Calculated properties

According to r2SCAN, cubic scandium oxide has a volume per atom of 12 Å3/atom. In experiments on it, the volume is 11.80 Å³/atom (diffraction). According to r2SCAN, the (130) face of InLa2O (Cmcm, No. 63) has a surface energy per unit area of 0.8 J m⁻². At the Boltzmann equation in r2SCAN level, Sc2Se2Te (Immm, No. 71) shows a wave-like tunneling fraction of the lattice thermal conductivity at 300 K from the Boltzmann transport equation with r2SCAN of 2.06 %, a r2SCAN Boltzmann-transport lattice thermal conductivity anisotropy (highest/lowest direction) at 300 K of 1.57, a lattice thermal conductivity along the least conductive direction at 300 K (BTE, r2SCAN) of 4.73 W/(m K), an average frequency-normalised phonon broadening at 300 K at the r2SCAN level of 2.0 % and a Tr(κ_L)/3 at 300 K from DFT (r2SCAN) and the Boltzmann transport equation of 6.31 W/(m K). According to r2SCAN, Sc2UO6 (P321) has an incompressibility of 155 GPa.